First-principles data

1. Zr2SnGeSi2N8 (Pm): GGA-PBE volume 14.1 Å³ per atom
2. SiGe₃O₈ (P3m1): SevenNet-0 (machine-learned potential) volume 20.1 Å³ per atom
3. MnGe (P213): PET-OMat-S (machine-learned potential) volume 13.7 Å³ per atom
4. YFeCoB₂ (I4̄m2): MACE-MPA-0 (machine-learned potential) volume 12.1 Å³ per atom
5. diyttrium carbide electride (R3̄m): PET-OMAD-S (machine-learned potential) volume 22.2 Å³ per atom [expt.: volume 22.71 Å³/atom (diffraction)]
6. YAg₂ (I4/mmm): PET-OMat-S (machine-learned potential) volume 21.7 Å³ per atom
7. GaS (gallium(II) sulfide) (R3m): PBE+D3 volume 22.1 Å³ per atom [expt.: GaS (P63/mmc): volume 21.57 Å³/atom (diffraction)]
8. ZrAs₂S₆ (P4₂/m): GGA-PBE volume 29.2 Å³ per atom
9. chalcopyrite copper indium diselenide: PET-MAD-S 1.6 (machine-learned potential) volume 24.6 Å³ per atom [expt.: volume 24.24 Å³/atom (diffraction)]
10. Au₂Ni₃Sn₂ (C2/m): GGA-PBE volume 17.5 Å³ per atom
11. rock-salt indium(III) nitride (Fm3̄m): GGA-PBEsol volume 12.6 Å³ per atom [expt.: InN (P63mc): volume 15.39 Å³/atom (diffraction)]
12. Zr3GeO8 (I-42m): GGA-PBEsol volume 10.8 Å³ per atom [expt.: volume 10.91 Å³/atom (diffraction)]
13. Ta₃MoCo₂ (Fmm2): GGA-PBEsol volume 14.7 Å³ per atom
14. Sn₂SiGeO₈ (Immm): rigid-ion Morse (force field) volume 10.4 Å³ per atom
15. Tl2ScAlF8 (I4/mmm): GGA-PBEsol volume 15.6 Å³ per atom
16. HfVS₄ (P2/m): PBE+D3(BJ) volume 18.9 Å³ per atom